Computed values

hybrid DFT (HSE06) gives BeGeAsP (Cc) a computed band gap of 1.37 eV.
r2SCAN+rVV10 gives RbY2CuS4 (Cmcm, No. 63) (remark: no self-trapped carrier was found) a self-trapping energy of the hole polaron of 0.00 eV.
DFT (r2SCAN) gives Zr4CoAg (P4/mcc) a mean atomic volume of 19.9 A^3/atom.
DFT (r2SCAN) gives the Y15CoO16(O2)8 (120) surface (Cm, No. 8) a surface energy of 0.91 J/m2.
vdW-DF-cx gives Sc2GeTe4 (R-3m, No. 166) a density of 5.65 g/cm³ and a formation energy ΔE_cp relative to the most competing phases of 59 meV/atom.
r2SCAN+rVV10 predicts that ordered RbSe0.5S0.5 (P31m, No. 157) has a self-trapping energy of the hole polaron of 0.292 eV and a depth of the hole polaron level of 0.80 eV.
r2SCAN+U gives CuTiO3 (P-1) a density of 5.04 g/cm³ and a formation energy ΔE_cp relative to the most competing phases of 40 meV/atom.
DFT (r2SCAN) predicts that TiGe2O6 (P42/mnm) has a stabilization energy due to electron self-trapping of 0.05 eV, an electron polaron level below the CBM of 0.63 eV and an E_CBM − E_level for an electron self-trapped on titanium of 0.63 eV.
DFT (r2SCAN) gives Mg3Ru2O7 (C2/m, No. 12) a mean atomic volume of 11.5 A^3/atom.
r2SCAN0 predicts that Sr24Hf5MoO36 (P-3, No. 147) has a density of 6.00 g/cm³ and a formation energy ΔE_cp relative to the most competing phases of 63 meV/atom.
DFT (r2SCAN) predicts that YRu2Ge2 (I4/mmm, No. 139) has an E_f of -0.70 eV per atom.
DFT (r2SCAN) predicts that S at an interstitial site in Zr3Zn2O (P4132, No. 213) (remark: with the framework broken) has an E_bind (single S interstitial) of 0.32 eV.
DFT (r2SCAN) predicts that the Ba3Ge2B6O16 (011) surface (P-1, No. 2) has a surface energy of 0.63 J/m2.
the study of doping limits (r2SCAN, against HSE06's band edges) gives CaSnO3 (Pnma) an E_CBM − E_pin for n-type doping of -0.32 eV, a p-type Fermi level limit above E_v of 1.48 eV and a lesser of the p-type doping limit above E_V and the n-type doping limit below E_C of -0.32 eV.
DFT (r2SCAN) gives the (101) surface of Zr2Ti3Si4 (P21/c) a surface energy of 2.29 J/m2.
DD-r2SCANH with spin-orbit coupling gives Zn2VN3 (Cmc21, No. 36) a computed band gap of 2.33 eV. Measurements on Zn2VN3 (alloy, P63mc) find a band gap of 2.15 eV (film, optical transmittance edge).